Calculated properties

crystal & space group & system & lab value & functional & remark & volume per atom [Å^3/atom] \\
\hline
Ag2NiPbO4 & P2/m & - & - & DFT-PBEsol & not the ground state & 14 \\
CoRu$_{2}$ & Cmcm & - & - & DFT-r2SCAN & - & 12 \\
C$_{3}$H$_{5}$N$_{3}$O$_{4}$ & Cc & at 1.5 GPa & C3H5N3O4 (Cc) at ambient pressure: volume 9.47 Å³/atom (173 K, diffraction) & rVV10 & - & 9 \\
δ-manganese(III) oxide & - & - & Mn2O3 (Ia-3): volume 10.48 Å³/atom (diffraction) & DFT-PBEsol & - & 9 \\
ordered AgBS$_{1.5}$Se$_{0.5}$ & C2 & C2 order with 54% unlike pairs & - & PET-OMat-S+D3(BJ) (machine-learned potential) & - & 16 \\
calcium diselenite & C2/c & - & CaSe2O5 (Pbca): volume 14.98 Å³/atom (diffraction) & MACE-MPA-0+D3(BJ) (machine-learned potential) & - & 16 \\
FHLa$_{2}$Te$_{2}$ & P$\bar{6}$m2 & - & - & DFT-HSE06 & - & 23 \\
ordered CrS$_{1.5}$Se$_{0.5}$ & P3m1 & +0.5% biaxial strain in the (0001) plane & - & r2SCAN+D3(BJ) & - & 17 \\
MgNi2Zn3Si2 & P3m1 & - & - & PET-OMat-S (machine-learned potential) & - & 14 \\
CuSi & P6$_{3}$/mmc & - & - & DFT-r2SCAN & - & 17 \\
CoSi$_{3}$Zr$_{2}$ & P6$_{3}$/mmc & - & - & vdW-DF3-opt1 & - & 14 \\
C$_{30}$H$_{18}$ & C2/c & at 8 GPa & C30H18 (C2/c) at ambient pressure: volume 10.65 Å³/atom (296 K, diffraction) & r2SCAN+D3(BJ) & - & 8 \\
GaNb$_{6}$Sn & Pm$\bar{3}$ & - & - & DFT-PBEsol & - & 17 \\
Mo$_{4}$V$_{9}$ & R$\bar{3}$m & - & - & DFT-PBEsol & - & 14 \\
Ag$_{6}$CaSb$_{2}$ & P4/mmm & - & - & DFT-PBEsol & - & 21 \\
ordered Sn$_{0.75}$Ge$_{0.25}$O$_{2}$ & Pmmm & -0.5% biaxial strain in the (010) plane & - & PET-OMat-S+D3(BJ) (machine-learned potential) & - & 12 \\
ordered CoNiGe$_{0.5}$Si$_{0.5}$ & P4/mmm & - & - & MACE-MPA-0 (machine-learned potential) & - & 13 \\
As$_{6}$Ba$_{3}$Ir$_{3}$NiRu$_{2}$ & F222 & +1.2% biaxial strain in the (100) plane & - & DFT-r2SCAN & - & 22 \\
ordered Hf$_{0.25}$Zr$_{0.5}$Ti$_{0.25}$N & Pmm2 & - & - & DFT-r2SCAN & - & 11 \\
LuGaSn2 & P4/nmm & - & - & DFT-PBEsol & - & 22 \\
Cu$_{8}$Pd & I4/mmm & - & - & GFN1-xTB (tight binding) & - & 14 \\
Co3Pt & I4/mmm & -1.5% uniaxial strain along [001] & - & MEAM (force field) & - & 12 \\
scheelite-type lead tungstate & I4$_{1}$/a & -0.5% uniaxial strain along [001] & unstrained PbWO4 (I41/a): volume 15.04 Å³/atom (290 K, diffraction) & DFT-PBEsol & - & 15 \\
Au2Pb3 & P63/mmc & +1% biaxial strain in the (0001) plane & - & DFT-PBEsol & - & 26 \\
Ag$_{2}$MoTe$_{4}$ & I$\bar{4}$2m & - & - & rVV10+U & - & 32 \\
Au2Pd4Sn3 & P-1 & - & - & DFT-PBEsol & - & 18 \\
manganese monoboride & I4$_{1}$/amd & - & MnB (Pnma): volume 8.59 Å³/atom (300 K, diffraction) & PET-OMat-S (machine-learned potential) & - & 8 \\
CrN$_{2}$Ta$_{2}$W & P2$_{1}$/m & - & - & DFT-r2SCAN & - & 12 \\
CSi$_{7}$ & Pm & at 2.5 GPa & - & DFT-r2SCAN & - & 17 \\
As$_{2}$Ga$_{2}$In$_{5}$P$_{5}$ & Imm2 & - & - & DFT-r2SCAN & - & 25 \\
B$_{6}$NP$_{5}$ & Pmm2 & -3% biaxial strain in the (001) plane & - & DFT-HSE06 & - & 10 \\
Ti2CrN3 & I4/mmm & -2.25% biaxial strain in the (001) plane & - & MACE-MPA-0 (machine-learned potential) & - & 9 \\